Computed values

Li2ScVRh4 (R-3m) | DFT-PBE | theoretical density: 7.739 g/cc | mean nearest-neighbour (NN) spacing: 2.545 Å | a-axis lattice constant: 4.290 Å | c-axis lattice parameter: 21.06 Å | mean distance d_avg of the 8 nearest atoms from the V site: 2.575 Å
HfTiSe4 (P21/c), at 6 GPa | DFT-r2SCAN | theoretical density: 6.914 g/cc | mean nearest-neighbour (NN) spacing: 2.503 Å | minimum Ti–neighbor distance d_min: 2.482 Å
CoRh (C2/m) | DFT-PBE | theoretical density: 10.61 g/cc | mean nearest-neighbour (NN) spacing: 2.546 Å | a-axis lattice constant: 8.708 Å | unit cell dimension b: 2.646 Å | c-axis lattice parameter: 4.491 Å | β angle of the conventional unit cell: 101.6 deg
AgGa3 (Cmmm) | DFT-r2SCAN | theoretical density: 7.531 g/cc | mean nearest-neighbour (NN) spacing: 2.832 Å | a-axis lattice constant: 5.665 Å | unit cell dimension b: 8.032 Å | c-axis lattice parameter: 3.073 Å | mean distance d_avg of the 12 nearest atoms from the Ga site: 2.916 Å
CsCdI2Br (C2) | DFT-PBEsol | theoretical density: 5.121 g/cc | mean nearest-neighbour (NN) spacing: 3.054 Å | a-axis lattice constant: 8.515 Å | unit cell dimension b: 15.65 Å | c-axis lattice parameter: 7.057 Å | β angle of the conventional unit cell: 127.0 deg
Hg (quicksilver) (P6/mmm) | DFT-PBE | theoretical density: 11.04 g/cc [expt.: Hg (solid, R-3m): density = 14.193 g/cm³ (234.35 K)]
Li2CdPb (Fm-3m) | DFT-PBEsol | theoretical density: 7.247 g/cc | mean nearest-neighbour (NN) spacing: 2.917 Å | a-axis lattice constant: 6.736 Å | mean distance d_avg of the 8 nearest atoms from the Pb site: 2.917 Å [expt.: a = 6.69 Å (diffraction)]
V4Nb2N3 (C2/m) | DFT-PBE | theoretical density: 6.885 g/cc | mean nearest-neighbour (NN) spacing: 2.032 Å | a-axis lattice constant: 5.071 Å | unit cell dimension b: 8.717 Å | c-axis lattice parameter: 4.715 Å | β angle of the conventional unit cell: 92.73 deg
VCo2Pb (Fm-3m) | DFT-PBE | theoretical density: 10.87 g/cc | mean nearest-neighbour (NN) spacing: 2.652 Å | a-axis lattice constant: 6.124 Å | mean distance d_avg of the 8 nearest atoms from the Pb site: 2.652 Å
BaSr2Ti3O9 (P4/mmm) | DFT-r2SCAN | theoretical density: 5.424 g/cc | mean nearest-neighbour (NN) spacing: 2.124 Å | a-axis lattice constant: 3.942 Å | c-axis lattice parameter: 11.82 Å | mean distance d_avg of the 6 nearest atoms from the Ti site: 1.971 Å
CaTiMn4Si4 (C2/m) | DFT-PBEsol | theoretical density: 4.916 g/cc | mean nearest-neighbour (NN) spacing: 2.399 Å | a-axis lattice constant: 10.82 Å | unit cell dimension b: 3.895 Å | c-axis lattice parameter: 7.104 Å | β angle of the conventional unit cell: 108.5 deg
NbSn3S8 (R-3m) | DFT-PBE | theoretical density: 4.034 g/cc | mean nearest-neighbour (NN) spacing: 2.546 Å | a-axis lattice constant: 7.491 Å | c-axis lattice parameter: 17.93 Å | mean distance d_avg of the 6 nearest atoms from the Nb site: 2.495 Å